compound; symmetry; system; method; remark; ionization energy [eV]; measured
CaZnO2 (calcium zinc oxide); P3121; (10-10) face, film thickness 11.0 Å; r2SCAN; -; 4.95; -
strontium tellurate; Pbcn; (100) face, film thickness 8.4 Å; LDA; -; 6.73; -
Ga2Al2NP3; R3m; (11-20) surface, 3.7 Å film; PBEsol; -; 5.87; -
Na2LiCoH6; Fm-3m; (110) surface, 4.9 Å film; SOGGA; -; 4.03; -
CsPdTe (cesium palladium telluride); C2/m; (010) face, film thickness 6.9 Å; r2SCAN; -; 3.55; -
SnS; P212121; (001) surface, 8.3 Å film; WC; doubtful: the cells may differ in a second way, such as a distortion that only some of them made, so their differences needn't come from the stated change; 4.94; SnS (Pnma): ionisation energy = 4.71 eV (single crystal, 300 K, XPS)
ThOI2; R3m; two-dimensional (2D) nanosheet, thickness 1 layer; r2SCAN+D3(BJ)-ATM; -; 6.08; -
KLiS (potassium lithium sulfide); P4/nmm; (100) face, film thickness 4.3 Å; r2SCAN+rVV10; -; 3.23; -
calcium hafnium sulfide; Pnma; (100) face, film thickness 7.0 Å; HSE06; -; 6.53; -
Cs2SrZn2S4 (cesium strontium zinc sulfide); C2/m; (010) face, film thickness 8.1 Å; r2SCAN; -; 4.27; -
AlIn2As2Sb; I-4m2; (100) face, film thickness 6.5 Å; r2SCAN+SOC; -; 4.87; -
calcium metagermanate; C2/c; (001) face, film thickness 10.7 Å; revTPSS; -; 5.64; -
MgSnBi2 intermetallic; I-42d; (110) face, film thickness 9.5 Å; PBEsol+D3(BJ); -; 4.34; -
LuH2O2Cl; P21/m; (010) surface, 3.5 Å film; r2SCAN; -; 6.97; -
BaSrMgAs2; Cmc21; (100) surface, 6.8 Å film; r2SCAN; -; 3.47; -
MgZrN2 (magnesium zirconium nitride); I41/amd; (101) face, film thickness 12.0 Å; TM; -; 4.25; -
rubidium aluminate; I-42d; (110) face, film thickness 15.8 Å; r2SCAN; -; 4.89; -
Ge5Si; P21; (001) face, H-capped slab of thickness 11.8 Å; r2SCAN; -; 5.03; -
Sr2AsCl; R-3m; (11-20) face, film thickness 11.1 Å; HISS; -; 3.85; -
zirconium diselenide; R-3m; two-dimensional (2D) nanosheet, 3L; r2SCAN+D3(BJ); -; 5.95; ZrSe2 (P-3m1): ionisation energy = 6.12 eV (single crystal, (001) face, photoemission)
AlLiP2S6; C2/c; two-dimensional (2D) nanosheet, 2L; rev-vdW-DF2; -; 6.58; -
CdSnSb2 (cadmium tin antimonide); -; (110)-cut slab, ~14 Å thick, outermost Sb replaced by As; r2SCAN; -; 4.82; -
Li2HOCl; P4mm; sheet, 2 layers; TASK; doubtful; 9.23; -
KGeTe3; P-1; (001) face, film thickness 13.0 Å; HSEsol+SOC; -; 4.08; -